Crystal & Symmetry & Case & Functional & Remark & Result & measured \\
\hline
Sc2PbSnO6 & R3 & titanium replacing scandium (TiSc) (site 1 of 2), 1 in 6 & PBEsol & - & cell parameter a 5.562 angstrom; lattice parameter c 14.42 angstrom; average distance from the dopant site to its 6 nearest neighbors 2.001 angstrom; volumetric strain based on volume per atom -0.750 % & - \\
zinc-blende CdSe(110) surface & F-43m & 6.5 Å film & PBE & - & ionisation energy 5.68 eV & CdSe (wurtzite, P63mc): ionisation energy = 6.62 eV ((110) face, photothreshold) \\
Hf2TiS6 & C2/m & freestanding sheet, 1 layer & PBE+D3(BJ) & - & electron affinity (EA) 5.56 eV & - \\
Fe2Ni(10-11) surface & P-3m1 & 5.9 Å film & MACE-MPA-0 (machine-learned potential) & - & surface energy 2.29 J/m2 & - \\
In4AlSb5 & R3m & (11-20) surface, 9.1 Å film & vdW-DF2 & - & ionisation energy 4.65 eV & - \\
Ti6BGa2 & P-62m & - & PBEsol & - & enthalpy of formation -0.47 eV/atom & - \\
fluorite HfO2 & - & - & MACE-MPA-0 (machine-learned potential) & - & volume per atom 10.9 Å^3/atom & volume = 11.15 Å³/atom (diffraction) \\
YScAlN3 & P2/m & - & PBEsol & doubtful & electron effective mass m* 0.27 m₀ & - \\
CdSc2Se4 & P-42m & - & PBE & - & low-frequency dielectric constant 10.3 & - \\
ZrTi3O8 & P2 & neutral O vacancy (site 1 of 4), 24-atom cell & HSEsol & - & calculated max. energy gap near EF 3.046 eV; calculated electronic gap between occupied and empty levels 1.191 eV & - \\
Ga2NP & P3m1 & aluminum replacing gallium (AlGa) (next to 1 N), 1 in 18 & PBEsol & doubtful & density of states N(E) averaged over approximately EF ± 0.4 eV 0.071 states/eV per atom & - \\
ordered Zr0.5Ti0.5O2 & Pc & neutral oxygen vacancy (VO) (site 3 of 4), 24-atom cell & LDA & - & calculated max. energy gap near EF 2.206 eV; calculated electronic gap between occupied and empty levels 0.422 eV & undoped Zr0.5Ti0.5O2 (alloy, Pbcn): band gap = 3.65 eV (diffuse reflectance at room temperature) \\
antifluorite K2O(110) surface & - & 4.5 Å film & HSE06 & - & electron affinity (EA) 1.21 eV & - \\
ordered Cd0.4Zn0.6S0.6Se0.4(11-20) surface & R3m & 7.9 Å film & LDA & - & electron affinity (EA) 4.21 eV & - \\
La & I4/mmm & zirconium on a lattice site (ZrLa), 1 in 36 & PBE & doubtful: it includes the strain energy of another functional's geometry & substitution energy 0.70 eV & - \\
SnGeSi4N8 & R3m & - & PBE & - & cell parameter a 5.702 angstrom; lattice parameter c 14.27 angstrom & - \\